{"formula": "Co2 O4 Pd1 Si1", "sg": "No. 42", "case": "+3% biaxial strain parallel to (001), zero out-of-plane strain", "xc": "DFT-HSE06", "net moment [μB per atom]": 0.75}
{"formula": "Pd3FePt4", "sg": "P4/mmm", "xc": "DFT-r2SCAN", "net moment [μB per atom]": 0.69}
{"formula": "Ni4 Pd4 Pt1", "sg": "No. 139", "xc": "EV93", "net moment [μB per atom]": 0.54}
{"formula": "Ta3Cr4", "sg": "I4/mmm", "case": "on the lattice of Ta3Nb4", "xc": "DFT-HSE06", "net moment [μB per atom]": 1.26}
{"formula": "F6 Ga1 Ru1", "sg": "No. 148", "xc": "DFT-PBEsol", "net moment [μB per atom]": 0.12}
{"formula": "beta-oxygen", "sg": "No. 166", "case": "external pressure of 0.5 GPa", "xc": "TASK", "net moment [μB per atom]": 1.00}
{"formula": "Fe3N", "sg": "P6322", "expt.": "saturation moment per atom 1.5 μB (spontaneous magnetisation)", "xc": "DFT-PBEsol", "net moment [μB per atom]": 1.45}
{"formula": "CuTa2O6 (copper(II) tantalate)", "sg": "No. 65", "xc": "DFT-PBEsol", "net moment [μB per atom]": 0.11}
{"formula": "MnGa4", "sg": "Im-3m", "case": "+1% biaxial strain in the (110) plane", "xc": "DFT-PBEsol", "remark": "not the ground state", "net moment [μB per atom]": 0.11}
{"formula": "NbFe2Co8", "sg": "C2/m", "xc": "DFT-HSE06", "net moment [μB per atom]": 1.81}
{"formula": "CuCl2", "case": "sheet, +2.4% uniaxial strain in its plane, at right angles to a shortest lattice vector", "xc": "DFT (LDA)", "net moment [μB per atom]": 0.00}
{"formula": "CrTi2SiC4", "sg": "P3m1", "case": "on the lattice of WTi2SiC4", "xc": "DFT-r2SCAN", "net moment [μB per atom]": 0.25}
{"formula": "CrGeAl2", "sg": "I4/mmm", "case": "at 15 GPa", "xc": "DFT-PBEsol", "net moment [μB per atom]": 0.00}
{"formula": "CuCrS2 (copper chromium disulfide)", "sg": "No. 160", "xc": "DFT-PBEsol", "net moment [μB per atom]": 0.75}
{"formula": "ilmenite nickel titanate", "case": "ε_[0001] = +2%, uniaxial", "expt.": "unstrained NiTiO3 (R-3): saturation moment per atom 0.446 μB (in a saturating field, 1.5 K, pulsed-field magnetisation)", "xc": "vdW-DF2", "net moment [μB per atom]": 0.40}
{"formula": "MnAl (manganese aluminum)", "sg": "No. 221", "xc": "PBEsol+SOC", "net moment [μB per atom]": 0.93}